Crystal, Space group, System, Theory, Remark, Result, lab value
3R-molybdenum(IV) sulfide, -, -, r2SCAN+D4, -, cell volume per atom 18.1 Å³ per atom, volume 17.68 Å³/atom (diffraction)
Hf10Ta2Be4HgSi8Te4, C2/m, -, r2SCAN+rVV10, -, cell volume per atom 18.9 Å³ per atom, -
Zr3Nb2Ga3B, "P63/mcm, no. 193", -, r²SCAN, -, cell volume per atom 17.1 Å³ per atom, -
Hf2Pb2B, R-3m, no spin, r²SCAN, -, cell volume per atom 21.6 Å³ per atom, -
CeCo2P2, "I4/mmm, no. 139", -, r²SCAN, -, bulk modulus K 138 GPa, -
BaFe8CoSi4, "I4/mcm, no. 140", -, r²SCAN, the magnetic order is undecided, net spin moment 1.62 μ_B/atom, -
YCuOTe, "P4/nmm, no. 129", -, r²SCAN, -, cell volume per atom 18.6 Å³ per atom, -
Mn2ScSbO6, R3, -, r2SCAN+U, -, density 5.32 g cm⁻³, -